With HSEsol, we obtain for orthorhombic K2NaGaAs2 (Ibam, No. 72) a calculated Eg of 1.60 eV.
Calculations on Gd2Cl7 (P1) with r2SCAN yield an E_form of -2.18 eV per atom.
With PBE, we obtain for K2MnF6 (Fm-3m) a net magnetic moment μ of 0.00 μB per atom.
With r2SCAN, we obtain for γ''-NbNi3 (no spin) a crystal density of 9.26 g/cc, a cohesive energy (E_coh) of 5.37 eV per atom and a density of states at the Fermi level of 0.383 per eV per atom.
With r2SCAN, we obtain for orthorhombic SmAgAs2 (Pnma, No. 62) a V/N of 21.3 Å³ per atom.
With r2SCAN, we obtain for ThCo (Cmcm) a shear modulus of elasticity of 23 GPa and an elastic modulus of 63 GPa.
With GW (G₀W₀@r2SCAN), we obtain for hexagonal LuZnPS (P63mc, No. 186) (start: r²SCAN) a calculated Eg of 1.98 eV.
With r2SCAN, we obtain for UPtGe (R3m) (remark: the crystal is unstable) an exothermicity of the reaction with ice of 3.26 eV per molecule.
With PBEsol+DMFT at 600 K, we obtain for orthorhombic RbMn4AsSe3 (Amm2, No. 38) (double counting: following, kelvin: 600) a relative DMFT spectral weight of the magnetic ions at the poorer gap edge (taken as 0 for no gap or a gap set by a wide band) of 29 %.
Calculations on trigonal NaCa2Fe3O9 (P-3c1, No. 165) with r2SCAN yield a V/N of 10.2 Å³ per atom.
With r2SCAN+rVV10, we obtain for cubic Cs2CaEuCl6 (Fm-3m, No. 225) (remark: the magnetic order is undecided) a net magnetic moment μ of 0.70 μB per atom.
With r2SCAN+D4, we obtain for Li3MoBr6 (P-62m) a crystal density of 4.17 g/cc and an energy relative to the most stable decomposition products of 17 meV/atom.
Calculations on orthorhombic Ca2FeF6 (Immm, No. 71) with the learned potential PET-OMATPES, at its own relaxed structure and not DFT's yield a volume from machine-learning force field relaxation without DFT refinement of 12.51 Å³ per atom, a formation energy from geometry optimization with a machine learning interatomic potential alone of -3.568 eV per atom and an energy above the hull after geometry optimization with a machine-learning force field alone of 48 meV/atom.
With HSE06, we obtain for trigonal AgAlS2 (P3m1, No. 156) a calculated Eg of 2.90 eV. In the lab, AgAlS2 (I-42d) shows a band gap of 3.19 eV (the energy of the direct band-edge exciton, at 300 K, by thermoreflectance spectroscopy, on a single crystal).
With r2SCAN, we obtain for orthorhombic LiSrBi (Pnma, No. 62) a net magnetic moment μ of 0.00 μB per atom.
Calculations on cubic Y3ScH4 (Fm-3m, No. 225) with r2SCAN yield an E_form of -0.56 eV per atom.